Simulation summary

C3 Ge1 Si3 Sn1 (No. 156) | rev-vdW-DF2 | V/N: 14.2 Å3/atom
rock-salt manganese(II) sulfide | rev-vdW-DF2 (remark: not the ground state) | V/N: 15.8 Å3/atom; vs lab value: volume = 17.82 Å³/atom (diffraction)
ZrOSe (P-4m2) | DFT-PBE (remark: doubtful: it relaxed to a cell whose proportions differ from the given one's by over 8%) | V/N: 23.4 Å3/atom
Cd1 N2 Si1 (No. 160), biaxial ε∥ = +1%, (0001) plane | PET-MAD-S 1.6 (machine-learned potential) | V/N: 12.3 Å3/atom